DFT results

Hf2SnS5Se (P3m1) was studied in HSE06+D3, where its atomic volume equals 23.4 A^3/atom. Within DFT (PBEsol), ZrIr2Au (P4/mmm) is found to have an atomic volume of 15.9 A^3/atom. C12Cl8N4O2 (C2/m) was studied in SevenNet-l3i5+D3(BJ) (machine-learned potential), where its atomic volume equals 15.8 A^3/atom. LaAlSe2 (lanthanum aluminum selenide) (Cm) was studied in PET-OMat-S (machine-learned potential), where its atomic volume equals 25.2 A^3/atom. In the lab, Sr2NCl (R-3m) shows a volume of 22.81 Å³/atom (diffraction). Within r2SCAN meta-GGA, Sr2NCl (R-3m) is found to have an atomic volume of 23.1 A^3/atom. intermetallic Mn7Fe (Fm-3m) was studied in DFT (PBEsol), where its atomic volume equals 10.3 A^3/atom. TiHf2VO8 (titanium hafnium vanadium oxide) (C222) (+1% isotropic strain within the (100) plane) was studied in CHGNet 0.3.0 (machine-learned potential), where its atomic volume equals 13.0 A^3/atom. TiSSe4O12 (P-1) was studied in MACE-MPA-0 (machine-learned potential), where its atomic volume equals 14.6 A^3/atom. Heusler ZrPd2In was studied in rMS-RPBEl, where its atomic volume equals 17.8 A^3/atom. CdCu4S5 (cadmium copper sulfide) (I-4) was studied in DFT (PBEsol), where its atomic volume equals 18.3 A^3/atom. UB2C (Pmma) was studied in r2SCAN meta-GGA, where its atomic volume equals 10.7 A^3/atom. Within r2SCAN meta-GGA, intermetallic Mn4CuAl5 (P4/mmm) is found to have an atomic volume of 13.3 A^3/atom. Within r2SCAN meta-GGA, IrCo3 (Imm2) is found to have an atomic volume of 11.8 A^3/atom. Zr4Ti4CuAg3 (Cm) (+3% biaxial strain in the (010) plane) was studied in DFT (PBEsol), where its atomic volume equals 18.5 A^3/atom. intermetallic Pd3Pt2Ni3 (R3m) was studied in r2SCAN meta-GGA, where its atomic volume equals 13.7 A^3/atom. intermetallic Cu4In3Bi (C2/c) was studied in r2SCAN meta-GGA, where its atomic volume equals 19.1 A^3/atom.